lacunar spinel GaMo4Se8 / GGA-PBEsol / lattice constant a: 10.12 Å / density: 6.957 g/cm³ / mean distance to the nearest neighbour: 2.438 Å / shortest distance from Ga to its first shell of neighbours: 2.411 Å / longest distance from Ga to its first shell of neighbours: 2.411 Å; vs observed: a = 10.16 Å (diffraction)
C4Ta2TiV [P2/m, No. 10], under biaxial strain of +3% in the (001) plane / GGA-PBEsol / lattice constant a: 5.438 Å / lattice constant b: 3.164 Å / lattice constant c: 5.252 Å / density: 9.980 g/cm³ / mean distance to the nearest neighbour: 2.181 Å / shortest distance from C to its first shell of neighbours: 2.166 Å
YScAl2N4 [P4/mmm] / GGA-PBEsol / lattice constant a: 3.151 Å / lattice constant c: 8.841 Å / density: 4.612 g/cm³ / mean distance to the nearest neighbour: 2.137 Å
CsK7Fe2O6 [C2/m] / PBE+U / lattice constant a: 12.07 Å / lattice constant b: 5.111 Å / lattice constant c: 11.89 Å / β of the conventional cell: 92.20 °
Mo3ReS8 [Pmm2, No. 25], under uniaxial strain of +0.5% in the [001] direction / PBE+D3(BJ) / lattice constant a: 3.131 Å / lattice constant b: 12.04 Å / lattice constant c: 5.480 Å / density: 5.873 g/cm³ / mean distance to the nearest neighbour: 2.392 Å / shortest distance from Mo to its first shell of neighbours: 2.397 Å
CoCu5Ni4 [P-6m2, No. 187], under biaxial strain of +1.5% in the (0001) plane / GGA-PBEsol / lattice constant a: 2.503 Å / lattice constant c: 20.35 Å / density: 9.197 g/cm³ / mean distance to the nearest neighbour: 2.493 Å / shortest distance from Cu to its first shell of neighbours: 2.491 Å / longest distance from Cu to its first shell of neighbours: 2.513 Å
CuPt-type GaInP2 / GGA-PBE / lattice constant a: 4.057 Å / lattice constant c: 19.95 Å / density: 4.318 g/cm³ / mean distance to the nearest neighbour: 2.436 Å
Ba2TiNbO6 [P4/mmm] / GGA-PBEsol / lattice constant a: 4.027 Å / lattice constant c: 8.041 Å / density: 6.513 g/cm³ / mean distance to the nearest neighbour: 2.166 Å / shortest distance from Ti to its first shell of neighbours: 2.005 Å / longest distance from Ti to its first shell of neighbours: 2.014 Å
CsF6KMo [F-43m, No. 216] / LDA / lattice constant a: 8.462 Å / density: 4.187 g/cm³ / mean distance to the nearest neighbour: 2.178 Å
Al3As4In [P-43m, No. 215] / r²SCAN / lattice constant a: 5.779 Å / density: 4.263 g/cm³ / mean distance to the nearest neighbour: 2.486 Å
Al2NiPt [Pmn21, No. 31], under biaxial strain of +1% in the (100) plane / GGA-PBE / lattice constant a: 4.106 Å / lattice constant b: 5.271 Å / lattice constant c: 5.257 Å / density: 8.985 g/cm³ / mean distance to the nearest neighbour: 2.512 Å / shortest distance from Pt to its first shell of neighbours: 2.547 Å
AlMgO5P [P21/c, No. 14] / GGA-PBEsol / lattice constant a: 7.121 Å / lattice constant b: 10.37 Å / lattice constant c: 5.473 Å / density: 2.695 g/cm³ / mean distance to the nearest neighbour: 1.651 Å / β of the conventional cell: 98.45 °; vs observed: a = 7.111, b = 10.362, c = 5.455 Å (single crystal, single-crystal diffraction, on the paper's own axes); AlMgO5P (α, monoclinic): density = 2.71 g/cm³ (calculated from X-ray cell)
CuInO [Cmme, No. 67], at a pressure of 6 GPa / GGA-PBEsol / lattice constant a: 6.033 Å / lattice constant b: 8.841 Å / lattice constant c: 3.265 Å / density: 7.412 g/cm³ / mean distance to the nearest neighbour: 1.987 Å
Mn2PbBi [Amm2] / GGA-PBE / lattice constant a: 4.149 Å / lattice constant b: 3.995 Å / lattice constant c: 10.49 Å
ZrPtS2Se2 [C2/m], +0.5% biaxial strain in the (100) plane / PBE+D3(BJ) / lattice constant a: 12.22 Å / lattice constant b: 3.700 Å / lattice constant c: 5.974 Å / density: 6.691 g/cm³ / mean distance to the nearest neighbour: 2.494 Å / shortest distance from Se to its first shell of neighbours: 2.559 Å
Co6Ge4P2Sr3 [Immm, No. 71] / GGA-PBE / lattice constant a: 3.967 Å / lattice constant b: 10.91 Å / lattice constant c: 11.99 Å
Pt3Se8Zr [C2/m, No. 12], under uniaxial strain of -3% in the [001] direction / PBE+D3(BJ) / lattice constant a: 22.46 Å / lattice constant b: 3.778 Å / lattice constant c: 6.178 Å / density: 8.526 g/cm³ / mean distance to the nearest neighbour: 2.542 Å / shortest distance from Pt to its first shell of neighbours: 2.479 Å
Dy2CoTl8 [P4/mmm] / GGA-PBE / lattice constant a: 4.749 Å / lattice constant c: 12.55 Å
MnNi2Si [Fm-3m, No. 225] / GGA-PBEsol / lattice constant a: 5.629 Å / density: 7.462 g/cm³ / mean distance to the nearest neighbour: 2.438 Å
Ag2Cu7NiPt2 [Pmmm, No. 47], at a pressure of 12 GPa / GGA-PBEsol / lattice constant a: 3.538 Å / lattice constant b: 3.725 Å / lattice constant c: 11.00 Å / density: 12.71 g/cm³ / mean distance to the nearest neighbour: 2.510 Å / shortest distance from Ag to its first shell of neighbours: 2.522 Å
AlC2Cr4Ga [P-6m2, No. 187], under biaxial strain of +1% in the (0001) plane / GGA-PBE / lattice constant a: 2.881 Å / lattice constant c: 12.53 Å / density: 6.059 g/cm³ / mean distance to the nearest neighbour: 2.142 Å / shortest distance from Al to its first shell of neighbours: 2.675 Å / longest distance from Al to its first shell of neighbours: 2.881 Å
C5Nb2Zr3 [I4/mmm, No. 139], at a pressure of 10 GPa / GGA-PBE / lattice constant a: 3.227 Å / lattice constant c: 22.73 Å / density: 7.288 g/cm³ / mean distance to the nearest neighbour: 2.245 Å / shortest distance from C to its first shell of neighbours: 2.217 Å / longest distance from C to its first shell of neighbours: 2.353 Å
B2NP [R3m, No. 160] / GGA-PBE / lattice constant a: 2.915 Å / lattice constant c: 14.48 Å / density: 3.114 g/cm³ / mean distance to the nearest neighbour: 1.694 Å
AlCu3In2O6 [C2/m, No. 12] / GGA-PBEsol / lattice constant a: 14.88 Å / lattice constant b: 3.127 Å / lattice constant c: 6.751 Å / density: 6.073 g/cm³ / mean distance to the nearest neighbour: 1.904 Å / β of the conventional cell: 109.0 °
CaGa5 [F-43m, No. 216] / GGA-PBE / lattice constant a: 7.917 Å / density: 5.203 g/cm³ / mean distance to the nearest neighbour: 2.950 Å / shortest distance from Ca to its first shell of neighbours: 3.284 Å / longest distance from Ca to its first shell of neighbours: 3.428 Å
AgBr2F3Na4 [Immm, No. 71], under uniaxial strain of +1% in the [010] direction / GGA-PBEsol / lattice constant a: 3.587 Å / lattice constant b: 5.523 Å / lattice constant c: 18.52 Å / density: 3.770 g/cm³ / mean distance to the nearest neighbour: 2.456 Å / shortest distance from Br to its first shell of neighbours: 2.794 Å
HfZr2CN2 [P3m1] / GGA-PBEsol / lattice constant a: 3.238 Å / lattice constant c: 7.911 Å / density: 9.271 g/cm³ / mean distance to the nearest neighbour: 2.274 Å / shortest distance from C to its first shell of neighbours: 2.262 Å / longest distance from C to its first shell of neighbours: 2.303 Å
IrNi3GeSi3 [Pm] / GGA-PBEsol / lattice constant a: 5.226 Å / lattice constant b: 3.390 Å / lattice constant c: 5.805 Å / density: 8.480 g/cm³ / mean distance to the nearest neighbour: 2.318 Å / β of the conventional cell: 90.11 °
LaBiAl2O6 [P42/mcm] / GGA-PBEsol / lattice constant a: 5.309 Å / lattice constant c: 7.619 Å / density: 7.700 g/cm³ / mean distance to the nearest neighbour: 2.016 Å / shortest distance from La to its first shell of neighbours: 2.472 Å / longest distance from La to its first shell of neighbours: 2.890 Å
Al2GaInSb4 [Cm, No. 8], under uniaxial strain of -0.5% in the [001] direction / GGA-PBEsol / lattice constant a: 14.60 Å / lattice constant b: 4.413 Å / lattice constant c: 7.596 Å / density: 5.002 g/cm³ / mean distance to the nearest neighbour: 2.665 Å / shortest distance from In to its first shell of neighbours: 2.778 Å
Ba2O6SnZr [Fm-3m, No. 225], under uniaxial strain of +1.5% in the [111] direction / GGA-PBE / lattice constant a: 8.428 Å / density: 6.443 g/cm³ / mean distance to the nearest neighbour: 2.276 Å / shortest distance from Ba to its first shell of neighbours: 2.961 Å / longest distance from Ba to its first shell of neighbours: 3.002 Å / mean transverse strain: -0.368 %
Ta7Co6C8 [P6/m] / GGA-PBE / lattice constant a: 9.535 Å / lattice constant c: 2.990 Å